Simulation summary

Q: What does PBE0 give for ordered InP0.6Sb0.4 (11-20) (R3m, no. 160) (8.7 Å thin film)?
A: The electron affinity χ is 3.38 eV.

Q: What does PBEsol0 give for a neutral O monovacancy (VO) (site 3 of 6) in LaGd3O6 (Pm, no. 6) (30-atom host supercell)?
A: The calculated maximum bandgap in the neighbourhood of the Fermi energy is 3.559 eV, the calculated HOMO-LUMO gap is 1.859 eV, the total spin magnetic moment of the cell is 63 μB and the maximum site-projected spin moment is 6.869 μB.

Task: estimate the DFT (PBE) result for Pt3In5Ga (I-4m2, no. 119).
Answer: a-axis length 4.536 Å, c-axis lattice parameter 19.20 Å, ρ 10.33 g/cm^3, mean nearest-neighbour (NN) spacing 2.756 Å and closest atom–atom distance 2.714 Å

Task: estimate the DFT (r2SCAN) result for a thin (111)-oriented layer of Mg3Sc (thickness ≈ 8 Å, Pt substituted for the outermost Mg).
Answer: E_vac − E_F 3.62 eV

Task: estimate the DFT (PBE) result for orthorhombic perovskite LaInO3.
Answer: average volume per atom 14.7 Å^3/atom
In experiments on LaInO3 (Pnma), the volume is 13.97 Å³/atom (295 K, diffraction).

Q: What does DFT (PBEsol) give for a neutral Li interstitial in NaLiNb2O6 (R3) (40-atom cell)?
A: The calculated maximum bandgap in the neighbourhood of the Fermi energy is 2.610 eV and the calculated HOMO-LUMO gap is 0.000 eV.

Task: estimate the DFT (r2SCAN) result for Pd substituting for Ru (site 4 of 5) in Ru9Rh (P-6m2) (2.78% Pd).
Answer: electronic density of states near the Fermi level (within about 0.4 eV) 0.880 states/eV per atom

Q: What does DFT (PBE) give for the (010) surface of Al6As4SbP (Cm) (12.3 Å film)?
A: The mean nearest-neighbour (NN) spacing is 2.452 Å, the film thickness (nucleus to nucleus) is 10.77 Å and the closest atom–atom distance is 2.391 Å.

Q: What does r²SCAN+rVV10 give for Pb substituting for Sb in IrSb3 (Im-3) (1 in 24) (remark: doubtful)?
A: The total spin magnetic moment of the cell is 0.081 μB and the maximum site-projected spin moment is 0.008 μB.

Q: What does WC give for a substitutional Al impurity at the Si site (AlSi) (next to 4 C) in SiC (Pmma, no. 51) (site fraction 1/16) (remark: doubtful: it includes the strain energy of another functional's geometry)?
A: The substitution energy E_sub is -0.07 eV.

Task: estimate the DFT (PBEsol) result for a substitutional P impurity at the C site (PC) (next to 6 W) in TiW3C2N2 (P3m1, no. 156) (site fraction 1/8).
Answer: substitution energy E_sub 2.04 eV

Task: estimate the DFT (PBE) result for MnP-type PdGe (Pnma, no. 62).
Answer: calculated band-gap energy 0.00 eV

Task: estimate the DFT (r2SCAN) result for a neutral Al vacancy (site 1 of 7) in WAl4 (P1) (30-atom cell).
Answer: average outward displacement of the defect's nearest neighbors -0.037 Å and maximum atomic displacement in the host lattice 0.259 Å

Task: estimate the DFT (PBEsol) result for Cs2SnGeBr3Cl3 (Pmmm, no. 47).
Answer: ρ 4.025 g/cm^3, mean nearest-neighbour (NN) spacing 2.924 Å, a-axis length 5.481 Å, unit-cell edge length b 5.637 Å, c-axis lattice parameter 10.73 Å and mean interatomic distance between bromine and its 2 nearest neighbouring atoms 2.792 Å

Q: What does WC give for the (100) surface of KAuS (Cmcm) (6.3 Å film)?
A: The electron affinity χ is 2.48 eV.

Q: What does MACE-MPA-0 (machine-learned potential) give for a neutral O monovacancy (VO) (next to 2 Sb) in K3TaSb2O9 (P-3m1, no. 164) (30-atom simulation cell, with respect to the elemental phases)?
A: The E_form is 2.95 eV.

Q: What does DFT (PBE) give for RuPtGeSi (P21, no. 4) (remark: without LO-TO splitting)?
A: The highest phonon wavenumber at q = 0 (without LO–TO splitting) is 333 cm^-1.

Q: What does LAK give for the (100) surface of Al3As2Bi (I-4m2) (10.4 Å film)?
A: The ionisation energy is 4.67 eV.

Task: estimate the DFT (PBEsol) result for CdAg3 (Pm-3m, no. 221) (remark: doubtful).
Answer: electronic density of states near the Fermi level (within about 0.4 eV) 0.256 states/eV per atom and ΔH_mix from the Fm-3m end members Cd and Ag -59.43 meV per atom

Task: estimate the DFT (PBEsol) result for NiZnAl4 (I422, no. 97).
Answer: electronic density of states near the Fermi level (within about 0.4 eV) 0.372 states/eV per atom

Q: What does rev-vdW-DF2 give for a 2D sheet of MnFeP2S6 (C2, no. 5) (2-layer stack)?
A: The electronic density of states near the Fermi level (within about 0.2 eV) is 0.730 states/eV per atom, the spin polarisation of the electronic states near the Fermi level is -3.99 % and the maximum site-projected spin moment is 3.908 μB.

Q: What does DFT (r2SCAN) give for CuIr (P4/mmm, no. 123)?
A: The average volume per atom is 13.1 Å^3/atom.

Q: What does DFT (PBEsol) give for Pt3CoSi4 (Cmc21, no. 36)?
A: The average volume per atom is 14.0 Å^3/atom.

Q: What does DFT (r2SCAN) give for hcp La (0001) (P63/mmc, no. 194) (11.9 Å thin film)?
A: The electronic density of states near the Fermi level (within about 0.2 eV) is 1.765 states/eV per atom.

Q: What does DFT (PBE) give for a 2D sheet of MgSn3O4 (remark: doubtful)?
A: The electron affinity χ is 2.71 eV.

Q: What does DFT (PBE) give for the (110) surface of zinc-blende GaAs (F-43m) (8.1 Å film)?
A: The surface formation energy is 0.56 J/m2.
When it is measured, the surface energy is 0.76 J/m² (single crystal, (110) face, double cantilever beam).

Task: estimate the vdW-DF-C09 result for a 2D sheet of Hf2ZrSe6 (C2/m, no. 12) (1L).
Answer: electron affinity χ 5.14 eV

Task: estimate the vdW-DF-C09 result for the (010) surface of TaTiO4 (Cmmm) (10.2 Å film).
Answer: net magnetic moment μ 0.13 μB per atom

Task: estimate the WC result for ZrGa2-type TiAl2 (010) (6.0 Å thin film).
Answer: calculated band-gap energy 0.00 eV

Task: estimate the HSE06@PBE result for monoclinic ZrO2 (001) (10.4 Å thin film).
Answer: calculated band-gap energy 5.45 eV
When bulk ZrO2 (P21/c) is measured, the band gap is 5.5 eV.

Task: estimate the DFT (PBE) result for a neutral Ge monovacancy (VGe) (site 2 of 5) in Si2Ge5C (P3m1, no. 156) (32-atom simulation cell, with respect to the elemental phases) (remark: doubtful: it includes the strain energy of another functional's geometry).
Answer: E_form 1.02 eV

Task: estimate the DFT (r2SCAN) result for the (11-20) surface of KGdO2 (R-3m) (7.0 Å film).
Answer: maximum site-projected spin moment 6.752 μB